tetragonal Ca₃KN₄Nb (I4₁/a, no. 88) / r2SCANh / volume 18.2 Å3/atom
rhombohedral Be₂F₈K₂Pb (R-3m, no. 166) / r²SCAN / volumetric mass density 4.39 g/cc / energy above the lowest-energy combination of other phases -11 meV per atom / energy of cohesion 4.69 eV per atom; vs measured: density 4.29 g/cm³ (palmierite type, X-ray diffraction)
Cr2S2ICl (Pmm2) / HSE06 / computed bandgap energy 1.40 eV
GaAlAs2 (P-4m2) / r2SCAN+rVV10 (remark: without LO-TO splitting) / highest Γ-point phonon frequency 396 1/cm
rhombohedral copper chromium disulfide (R3m, no. 160) / r²SCAN / DOS effective mass of electrons m_de 8.80 m₀ / smallest principal value of the conduction-band effective mass tensor 1.64 m₀ / maximum directional electron effective mass 44.32 m₀ / vertical energy gap from the conduction band edge to the next band up 0.69 eV / hole density-of-states effective mass 1.78 m₀ / minimum eigenvalue of the hole effective-mass tensor 0.91 m₀
monoclinic AuBr₂ClRb (C2/m, no. 12) / HSE06 / computed lowest direct bandgap 0.85 eV
tetragonal AlO₆SbSr₂ (I4/mmm, no. 139) / an optimally tuned hybrid with spin-orbit coupling / computed bandgap energy 5.00 eV
hexagonal GeNi₂Sr (P6₃/mmc, no. 194) / r2SCAN, from the optical spectrum / Drude plasma frequency 5.34 eV
tetragonal CdPd (P4/mmm, no. 123) / r²SCAN / volume 16.9 Å3/atom; vs measured: volume 16.64 Å³/atom (diffraction)
orthorhombic Cl₃Rb (Pnma, no. 62) / r2SCAN+rVV10 / volume 29.0 Å3/atom
tetragonal AlCuNiPt (P4/nmm, no. 129) / r²SCAN / magnetic moment per atom 0.00 Bohr magnetons per atom
calcite-type AlBO3 (R-3c) / HSE06 / computed bandgap energy 7.95 eV
tetragonal H₃Li₂NaPt (P4/mmm, no. 123) / r²SCAN / volume 11.0 Å3/atom
orthorhombic Nd₂O₆U (Immm, no. 71) / r²SCAN (remark: 4f moments left out) / magnetic moment per atom 0.00 Bohr magnetons per atom
orthorhombic zinc diarsenide (Pna2₁, no. 33) / r²SCAN / E_form -0.22 eV per atom; vs measured: ZnAs2 (P21/c): formation enthalpy -41.8 kJ/mol (single crystal, 298.15 K)
tetragonal CaNi₂P₂ (I4/mmm, no. 139) / PBEsol / electrical resistivity of a square nanowire 8 nm wide at 300 K 18.6 μΩ-cm
monoclinic B₂La₅N₆ (C2/m, no. 12) / r2SCAN+rVV10 / volume 15.4 Å3/atom; vs measured: volume 15.60 Å³/atom (diffraction)
InTe (P63/mmc) / HSE06 / computed bandgap energy 0.92 eV; vs measured: InTe (P63/mmc): band gap 2.1 eV (film, 1 layer, scanning tunnelling spectroscopy)
antiperovskite NNi₃Pd / r²SCAN / magnetic moment per atom 0.37 Bohr magnetons per atom
trigonal Ni₃Si₄Zn₂ (P-3m1, no. 164) / r2SCAN, from the optical spectrum / Drude plasma frequency 6.65 eV
Rb3AlCl6 (Fm-3m) / r2SCAN+rVV10 / E_form -2.12 eV per atom
GaThN (Cmcm) / r²SCAN / volumetric mass density 8.36 g/cc / energy above the lowest-energy combination of other phases -22 meV per atom / energy of cohesion 5.81 eV per atom / density of states at the Fermi level 0.24 per eV per atom
Ba3Ir2B2 (I4/mcm) / r²SCAN / magnetic moment per atom 0.00 Bohr magnetons per atom
KP2 (Cmcm) / r2SCAN+rVV10 / magnetic moment per atom 0.00 Bohr magnetons per atom
monoclinic KMo₃Te₉ (Cm, no. 8) / r2SCAN+rVV10 / volumetric mass density 6.19 g/cc / energy above the lowest-energy combination of other phases 104 meV per atom / energy of cohesion 3.46 eV per atom / density of states at the Fermi level 0.20 per eV per atom
monoclinic antimony phosphate (P2₁/m, no. 11) / derived from G0W0 from r2SCAN / bandgap calculated with G0W0 6.66 eV
Ag2PtBr6 (P-3), element: Br / PET-MAD, harmonic (on a structure that the potential relaxed and DFT didn't) / frequency of the softest zone-centre optic mode with a machine-learning interatomic potential (negative when imaginary) 14 1/cm / highest zone-centre mode wavenumber from an ML force field neglecting LO/TO splitting 225 1/cm / phonon ω_min over cell-doubling q (ML potential, < 0 if imaginary) 8 1/cm / largest imaginary phonon frequency from a machine-learning potential (given as negative, 0 if none) 0 1/cm / highest phonon wavenumber calculated with a machine-learning force field 230 1/cm / average phonon frequency from a machine-learning interatomic potential 105 1/cm
MgNiAs (Pnma) / r²SCAN / volumetric mass density 5.59 g/cc / energy above the lowest-energy combination of other phases 36 meV per atom / energy of cohesion 3.57 eV per atom / density of states at the Fermi level 0.45 per eV per atom
Nb2S2BrCl (P3m1) / vdW-DF-cx / E_form -1.22 eV per atom
trigonal CoFNa₂Te₂ (P-3m1, no. 164) / r2SCAN+rVV10 / volume 19.8 Å3/atom
orthorhombic O₄PdPtRa (Pnma, no. 62) / r²SCAN / E_form -1.32 eV per atom
hexagonal AsSr (P6₃/mmc, no. 194) / r²SCAN / E_form -1.27 eV per atom